* La3Th2As5 (I4/mmm), spin-orbit: if heavy: Ziman's formula (on r²SCAN's electron-phonon coupling, with PBEsol's spin-orbit correction) relative increase in electron-phonon resistivity with temperature at 300 K in r²SCAN (spin-orbit correction included, if any) 0.355 % per K
* Ga6GeAs4Se5 (C2): r²SCAN+rVV10 formation energy per atom -0.47 eV/atom
* Co2Pt (Cmcm): r²SCAN density 13.94 g cm⁻³, energy relative to competing phases 40 meV/atom, energy of cohesion 5.13 eV/atom, electronic DOS g(EF) 0.53 per eV per atom
* Hg2BeTe3 (Cc): r²SCAN V/N 30.4 Å³/atom
* Na2ZnSnSe4 (I-42m): a learned potential, harmonic, on a structure that the potential relaxed and DFT didn't frequency of the softest zone-centre optic mode with a machine-learning interatomic potential (negative when imaginary) 65 cm-1, maximum phonon frequency at Γ from a machine-learned interatomic potential (no NAC) 266 cm-1, lowest phonon frequency at cell-doubling wavevectors from a machine-learning potential (negative if imaginary) 39 cm-1, wavenumber of the largest imaginary mode from a machine-learned force field (written as negative, 0 if absent) 0 cm-1, highest phonon wavenumber calculated with a machine-learning force field 275 cm-1, average phonon frequency from a machine-learning interatomic potential 130 cm-1
* Pt3SnS (100) (Pm-3m): r²SCAN (remark: perhaps lowered by a distortion) γ_surf 0.21 J m⁻²
* NiW2O6 (P42/mnm): r²SCAN+U largest site-resolved magnetic moment 1.67 Bohr magnetons, Js 0.00 T, energy by which FM order is favored over the best competing order -41 meV per magnetic atom
* Ca4LaBiTa2O12 (P21): Boltzmann equation in r²SCAN off-diagonal share of the lattice thermal conductivity at 300 K from r2SCAN Boltzmann transport 28.02 %, anisotropy factor κ_lat(max)/κ_lat(min) at T = 300 K from the BTE with the r2SCAN meta-GGA 1.04, minimum over directions of the lattice thermal conductivity κl at 300 K from r2SCAN Boltzmann transport 2.09 W m⁻¹ K⁻¹, mean fractional phonon linewidth ⟨Γ/ω⟩ at T = 300 K from r²SCAN 3.3 %, orientationally averaged κ_lat at 300 K from r2SCAN 2.13 W m⁻¹ K⁻¹
* Be4SiAs2Se3 (I-4m2): r²SCAN formation energy per atom -0.67 eV/atom
* PbSc3Te6 (C2/m): PBEsol rigidity modulus 17 GPa, Young's modulus E 44 GPa
* Ge2WN4 (P63/mmc): r²SCAN formation energy per atom -0.35 eV/atom
* hexagonal Fe3Sn: r²SCAN magnetic moment 2.00 Bohr magnetons per atom; vs lab value: net moment = 1.7 μB/atom (at 2 K, by SQUID magnetometry, on a single crystal)
* BaCaInSbO6 (P21): HSE06 calculated minimum direct band gap 3.50 eV, density 6.31 g cm⁻³, energy relative to competing phases 43 meV/atom
* Rb3Cd7TlIn3Sb13 (Cm): r²SCAN+rVV10 bulk elastic modulus 39 GPa
* rutile niobium(IV) oxide (P42/mnm): r²SCAN V/N 11.8 Å³/atom; vs lab value: NbO2 (I41/a): volume = 11.69 Å³/atom (diffraction)
* Hf2N2Te (P-3m1): r²SCAN rigidity modulus 78 GPa, Young's modulus E 199 GPa
* ordered Ge0.5Si0.5O2 (P2/c): HSE06 calculated minimum direct band gap 5.47 eV
* tetragonal silver indium disulfide, bands: hse06, direction: fastest, kelvin: 300, field: 100, length: 50: ensemble Monte Carlo (on r²SCAN's valleys corrected by HSE06) peak electron drift velocity 2.08 10⁷ cm/s, E-field to attain 90% of max. electron velocity 29 kV/cm, average electron velocity over the first 50 nm at 100 kV/cm 3.11 10⁷ cm/s, electron drift mobility in the field direction from Monte Carlo simulation 950 cm²/Vs
* BaBiFeTiO6 (Pmc21): r²SCAN+U magnetic moment 0.00 Bohr magnetons per atom
* johannsenite (CaMnSi2O6): r²SCAN+U V/N 11.6 Å³/atom; vs lab value: volume = 11.48 Å³/atom (diffraction)
* Ba2ErPaO6 (C2/m): r²SCAN+rVV10 formation energy per atom -3.73 eV/atom
* Mg3VS4 (R-3m): r²SCAN+rVV10 magnetic moment 0.00 Bohr magnetons per atom
* ordered HgAs1.5P0.5 (Cm): r²SCAN magnetic moment 0.00 Bohr magnetons per atom
* NdZnPO (R-3m): HSE06 (remark: 4f levels left out) calculated minimum direct band gap 2.09 eV, calculated electronic band gap Eg with SOC included 1.99 eV